Simulation summary

| Formula | Symmetry | System | Method | Volume [Å³/atom] | experimental value |
|---|---|---|---|---|---|
| antiperovskite Cr3GaN | - | +3% uniaxial strain along [111] | DFT-LDA | 10.6 | - |
| Rb2Li3MnO4 | Ibam | - | PBE+U | 14.5 | - |
| Ta2NbP3 | Ima2 | - | DFT-LDA | 17.2 | - |
| Cd2SnGeO6 | R3 | -0.5% biaxial strain in the (0001) plane | PET-MAD-S 1.6 (machine-learned potential) | 11.2 | - |
| CdZn3Se4 | P-43m | +0.8% biaxial strain in the (001) plane | DFT (PBEsol) | 23.9 | - |
| SrC2N2S2 | C2/c | -2.4% uniaxial strain along [010] | DFT (PBE) | 19.9 | unstrained SrC2N2S2 (C2/c): volume = 19.12 Å³/atom (diffraction) |
| MoGeNi | I4mm | - | MACE-MPA-0 (machine-learned potential) | 13.2 | - |
| Sn2BiTaO6 | R-3 | - | MACE-MPA-0 (machine-learned potential) | 15.6 | - |
| BaAlBO3F2 | P-62c | - | PBE+D3(BJ) | 12.4 | BaAlBO3F2 (P63/m): volume = 12.12 Å³/atom (diffraction) |
| L12 HfRh3 | - | at 5 GPa | DFT (PBEsol) | 14.4 | HfRh3 (Pm-3m) at ambient pressure: volume = 14.96 Å³/atom (diffraction) |
| HfTe5 | Cmcm | - | SevenNet-0+D3(BJ) (machine-learned potential) | 31.5 | volume = 32.95 Å³/atom (diffraction) |
| gamma-Ge3N4 | Fd-3m | - | DFT (PBEsol) | 10.0 | - |
| Heusler ScCu2In | Fm-3m | - | PET-OMat-S (machine-learned potential) | 16.5 | volume = 16.09 Å³/atom (diffraction) |
| Pd2Ru2GeSi | P-6m2 | - | r2SCAN meta-GGA | 13.9 | - |
| Ag4Bi3Sb | P-6m2 | - | DFT (PBEsol) | 24.3 | - |
| PbSi9 | I-4m2 | - | MACE-MPA-0 (machine-learned potential) | 22.2 | - |
| Li2PbSi | P63/mmc | at 1 GPa | PW91 | 22.2 | - |
| PbSiC2 | P3m1 | -1% biaxial strain in the (10-10) plane | PET-OMat-S (machine-learned potential) | 14.2 | - |
| MgTe2 | P63/mmc | - | r2SCAN meta-GGA | 33.0 | MgTe2 (Pa-3): volume = 28.89 Å³/atom (diffraction) |
| Ba2TiSnO6 | P4/mmm | - | PET-MAD-S 1.6 (machine-learned potential) | 13.5 | - |
| IrAg2CuAl2 | P-4m2 | at 12 GPa | MACE-MPA-0 (machine-learned potential) | 16.6 | - |
| SrNi5 | P6/mmm | - | DFT (PBEsol) | 13.9 | - |
| ordered Sc0.5In0.5N | C2 | - | DFT (PBE) | 12.3 | - |
| Ga3N2As | P3m1 | -0.5% biaxial strain in the (0001) plane | PET-OMat-S (machine-learned potential) | 15.1 | - |